GGA-PBEsol gives RbEuS2O8 (C2/c) a lattice constant a of 13.55 Å, a lattice constant b of 5.398 Å and a lattice constant c of 9.516 Å.

r²SCAN predicts that Li2IrSi3 (P63/mmc) has a lattice constant a of 4.984 Å and a lattice constant c of 7.869 Å. As measured, Li2IrSi3 (P63/mmc) has a = 5.018, c = 7.84 Å (293 K, synchrotron powder X-ray diffraction).

r²SCAN predicts that Pb on the In site (Pb_In) (site 4 of 4) in In4AlAsSb4 (P1) (substitution level 1/12) has a lattice constant a of 4.520 Å, a lattice constant b of 6.396 Å, a lattice constant c of 12.05 Å, a mean distance from the doped site to its 4 nearest neighbours of 2.954 Å and a change in volume per atom of 1.565 %.

r²SCAN predicts that Y4Co3Zn (Pmm2) has a lattice constant a of 3.958 Å, a lattice constant b of 3.963 Å and a lattice constant c of 11.07 Å.

r²SCAN gives Ni on the Pd site (Ni_Pd) in CaYRhPd (F-43m) (substitution level 1/8) a lattice constant a of 6.878 Å, a mean distance from the doped site to its 8 nearest neighbours of 2.949 Å and a change in volume per atom of -0.603 %.

r²SCAN predicts that Cu on the Zn site (Cu_Zn) (next to 4 Se) in Hg4Zn2Se3Te3 (P3m1) (substitution level 1/6) has a lattice constant a of 4.379 Å, a lattice constant c of 21.61 Å, a mean distance from the doped site to its 4 nearest neighbours of 2.534 Å and a change in volume per atom of -0.850 %.

r²SCAN predicts that Ra2CuPoO6 (Fm-3m) has a lattice constant a of 8.376 Å.

r²SCAN gives Al substituting for Si in HfWSi (Pnma) (1 in 8) a lattice constant a of 6.938 Å, a lattice constant b of 3.494 Å, a lattice constant c of 8.200 Å, a mean distance from the doped site to its 9 nearest neighbours of 2.716 Å and a change in volume per atom of 0.791 %.

r²SCAN predicts that Cl on the S site (Cl_S) (site 3 of 4) in CsIn5S8 (C2/m) (dopant: Cl, 6.25%) has a lattice constant a of 19.31 Å, a lattice constant b of 3.885 Å, a lattice constant c of 9.479 Å, a mean distance from the doped site to its 3 nearest neighbours of 2.828 Å and a change in volume per atom of 1.309 %.

r2SCAN+D3(BJ) predicts that Si on the As site (Si_As) in As2Te3 (P-1) (substitution level 1/18) has a lattice constant a of 4.028 Å, a lattice constant b of 4.033 Å, a lattice constant c of 10.20 Å, a mean distance from the doped site to its 6 nearest neighbours of 2.810 Å and a change in volume per atom of -0.440 %.

HSE gives Sn on the As site (Sn_As) (site 1 of 3) in Pb2As3O6Br (P21/m) (substitution level 1/12) a lattice constant a of 8.442 Å, a lattice constant b of 5.438 Å, a lattice constant c of 10.98 Å, a mean distance from the doped site to its 3 nearest neighbours of 2.021 Å and a change in volume per atom of 0.902 %.

r²SCAN predicts that Si on the Ga site (Si_Ga) (next to 4 Sb) in Ga3AlAsSb3 (Pmm2) (substitution level 1/12) has a lattice constant a of 4.263 Å, a lattice constant b of 8.560 Å, a lattice constant c of 6.023 Å, a mean distance from the doped site to its 4 nearest neighbours of 2.614 Å and a change in volume per atom of 0.573 %.